DFT results

ordered CdS<sub>0.5</sub>Se<sub>0.5</sub> [I2<sub>1</sub>2<sub>1</sub>2<sub>1</sub>]
functional: HSE
calculated band gap: 1.8 eV

Ag-Cu-Al compound Ag<sub>2</sub>Cu<sub>2</sub>Al [R3m], +2.4% [0001] uniaxial strain
functional: GGA-PBE
remark: doubtful: the k-mesh, or the interpolation on it, may be too coarse
density of states within about 0.2 eV of the Fermi level: 0.293 states/eV per atom

Pd-Co compound Pd<sub>2</sub>Co<sub>3</sub> [R-3m]
functional: MACE-MPA-0 (machine-learned potential)
volume: 13 Å³ per atom

CoO [I-4m2], +3.6% shear strain between [110] and [001]
functional: LDA+U
largest spin moment on one atom: 2.562 μB
observed: unstrained CoO (NaCl type, Fm-3m): ordered moment 3.8 μB (for Co, extrapolated to 0 K)

Hf3Ge3N8 [R3]
functional: GGA-PBEsol
volume: 13 Å³ per atom

h-MgO, external pressure of 8 GPa
functional: GW (G₀W₀@PBE)
calculated band gap: 6.1 eV
observed: MgO (Fm-3m) at ambient pressure: band gap 7.83 eV

MnRh [Pm-3m]
functional: GGA-PBE
largest spin moment on one atom: 3.468 μB
Poisson's ratio (Hill average): 0.301
longitudinal speed of sound in a polycrystal: 5.646 km/s
transverse speed of sound in a polycrystal: 3.014 km/s
elastic Debye temperature: 416.4 K
observed: MnRh (tetragonal CuAu (L1_0) type, P4/mmm): ordered moment 2.3 μB (for Mn, 77 K, neutron diffraction)

rock-salt TaC [Fm-3m], external pressure of 2.5 GPa
functional: GGA-PBE
volume: 11 Å³ per atom
observed: TaC (Fm-3m) at ambient pressure: volume 11.04 Å³/atom (diffraction)

LiAlCl2Br2 [Cm]
functional: PET-OMAD-S+D3(BJ) (machine-learned potential)
lowest optical phonon at the zone centre (negative if imaginary): 93.64 cm⁻¹

InGa3Al2P6 [P-4m2]
functional: PBE0@PBE
calculated smallest direct gap: 2.783 eV

ordered PtGe<sub>0.25</sub>Si<sub>0.75</sub> [Pm], -0.5% [010] uniaxial strain
functional: WC
density of states within about 0.2 eV of the Fermi level: 0.231 states/eV per atom

ordered Sn<sub>0.5</sub>Si<sub>0.5</sub>O<sub>2</sub> [Cc]
functional: PW91
calculated smallest direct gap: 2.976 eV

ordered Ge<sub>0.9</sub>Si<sub>0.1</sub> [I-4m2]
functional: Tersoff (force field)
bulk modulus: 78 GPa

Hf<sub>5</sub>B<sub>4</sub>N [R-3m]
functional: revTPSS
calculated band gap: 0.0 eV

In<sub>2</sub>AlGaSe<sub>6</sub> (indium aluminum gallium selenide) [R3]
functional: GGA-PBE
remark: doubtful
density of states within about 0.2 eV of the Fermi level: 0.015 states/eV per atom

SnZnO<sub>2</sub> (tin zinc oxide) [Pm], external pressure of 8 GPa
functional: PBE+D3(BJ)
volume: 13 Å³ per atom

monoclinic GaCuSiO₄ [Cc], biaxially strained by +0.5% in the (001) plane
functional: r²SCAN
remark: doubtful
hole mass (harmonic mean over directions): 4.896 m_e

HfTaAlC [P-6m2]
functional: GGA-PBEsol
density of states within about 0.4 eV of the Fermi level: 0.288 states/eV per atom

ordered In₀.₅Ga₀.₅AlO₃ [Cm]
functional: GGA-PBEsol
formation energy: -2.4 eV per atom

Hg2PF [R3m]
functional: PET-MAD-S 1.6 (machine-learned potential)
lowest optical phonon at the zone centre (negative if imaginary): 23.31 cm⁻¹

LaMnNi4Sn [P63/mmc]
functional: GGA-PBE
formation energy: -0.2 eV per atom

AgSbO<sub>3</sub> [R-3], cell parameters taken from NaSbO<sub>3</sub>
functional: DFT-LDA
elastic constant C11: 249.6 GPa
elastic constant C12: 162.1 GPa
elastic constant C13: 113.1 GPa
elastic constant C33: 107.0 GPa
elastic constant C44: -2.75 GPa

Ca<sub>2</sub>GeO<sub>4</sub> [P2<sub>1</sub>/c]
functional: rigid-ion Morse (force field)
volume: 14 Å³ per atom
observed: Ca2GeO4 (Pnma): volume 14.46 Å³/atom (295 K, diffraction)

PdNi3Si2 [P-3m1]
functional: GGA-PBEsol
density of states within about 0.2 eV of the Fermi level: 0.563 states/eV per atom